DFT results

MgNi$_4$Zr (F$\bar{4}$3m, no. 216) was studied in LDA, where its average volume per atom equals 13 A^3/atom. AgAuCa$_2$ (P4/mmm, no. 123) was studied in LAK, where its average volume per atom equals 26 A^3/atom. Ge5SSeTe3 (Cm) (-1% biaxial strain in the (001) plane) was studied in HISS+SOC, where its average volume per atom equals 26 A^3/atom. Experimentally, As2Cs2Si (Ibam) has a volume of 35.06 Å³/atom (diffraction). Within r2SCANh, As$_2$Cs$_2$Si (Ibam, no. 72) is found to have an average volume per atom of 36 A^3/atom. CCdHf$_2$ (R3m, no. 160) was studied in vdW-DF3-opt1, where its average volume per atom equals 17 A^3/atom. As$_3$Ga$_3$In$_2$Sb$_2$ (R3m, no. 160) was studied in PBEsol, where its average volume per atom equals 27 A^3/atom. Within MACE-MPA-0 (machine-learned potential), AgSnZr (P6$_3$mc, no. 186) is found to have an average volume per atom of 21 A^3/atom. Within HSE06, FrNa2TaO4 (I-42m) is found to have an average volume per atom of 19 A^3/atom. Within LAK, YScAg (I4mm) is found to have an average volume per atom of 26 A^3/atom. Al$_4$As$_3$P (Pmm2, no. 25) (-1.5% uniaxial deformation along [001]) was studied in LDA, where its average volume per atom equals 22 A^3/atom. Within PBEsol, InSiTi$_6$ (P$\bar{6}$m2, no. 187) is found to have an average volume per atom of 16 A^3/atom. Cu$_7$Ti (Fm$\bar{3}$m, no. 225) was studied in r2SCAN, where its average volume per atom equals 12 A^3/atom. Within r2SCAN+D4, ClHOTh (R$\bar{3}$m, no. 166) is found to have an average volume per atom of 17 A^3/atom. InGaPSb (P3m1) was studied in r2SCAN+D3(BJ), where its average volume per atom equals 27 A^3/atom. Within HSE06, AcTlTe2 (R-3m) is found to have an average volume per atom of 41 A^3/atom. AlGa$_2$P$_2$Sb (P3m1, no. 156) (at 3 GPa) was studied in r2SCAN, where its average volume per atom equals 22 A^3/atom. Within PBEsol, double perovskite Ba$_2$NbO$_6$Sc (Fm$\bar{3}$m, no. 225) (at 16 GPa) is found to have an average volume per atom of 13 A^3/atom. Within rVV10, P2S3 (P21/c) (remark: doubtful: two programs disagree under rVV10) is found to have an average volume per atom of 23 A^3/atom. Hf5Cd (P4/mmm) (+1% uniaxial strain along [100]) was studied in TM, where its average volume per atom equals 22 A^3/atom. Within OFR2, GeSi$_7$ (P3m1, no. 156) ((10$\bar{1}$0)-plane biaxial strain: -1.5%) is found to have an average volume per atom of 20 A^3/atom. AsGa$_4$NPSb (I$\bar{4}$, no. 82) was studied in PBEsol, where its average volume per atom equals 20 A^3/atom. CuGe$_3$NiO$_8$ (Cm, no. 8) ((100)-plane biaxial strain: -2.25%) was studied in r2SCAN+rVV10, where its average volume per atom equals 10 A^3/atom. BiAlF6 (R-3) (at 4 GPa) was studied in vdW-DF3-opt2, where its average volume per atom equals 12 A^3/atom. AuCa$_2$O$_6$Sc (Fm$\bar{3}$m, no. 225) was studied in MACE-MPA-0 (machine-learned potential), where its average volume per atom equals 13 A^3/atom. Within r2SCAN, AsBaPd (P$\bar{6}$m2, no. 187) is found to have an average volume per atom of 26 A^3/atom. ZnCd2S3 (P-3m1) was studied in BEEF-vdW, where its average volume per atom equals 20 A^3/atom. Within LDA, C$_2$GeSi (R3m, no. 160) (at 5 GPa) is found to have an average volume per atom of 11 A^3/atom. Within PET-OMat-S (machine-learned potential), In$_2$Mg$_6$Sr (P4/mmm, no. 123) is found to have an average volume per atom of 26 A^3/atom. Within PET-OMat-S (machine-learned potential), CoMn$_2$Zn (P4mm, no. 99) ((100)-plane biaxial strain: -0.75%) is found to have an average volume per atom of 12 A^3/atom. As measured, MgTe (P63mc) has a volume of 32.42 Å³/atom (diffraction). Within PET-MAD-S 1.6 (machine-learned potential), wurtzite MgTe is found to have an average volume per atom of 34 A^3/atom. Within PET-OMAD-S (machine-learned potential), Ag$_2$AuPt (P4/mmm, no. 123) is found to have an average volume per atom of 16 A^3/atom. Within BEEF-vdW, AuGeTe4 (C2/m) (-1.2% biaxial strain in the (010) plane) is found to have an average volume per atom of 29 A^3/atom.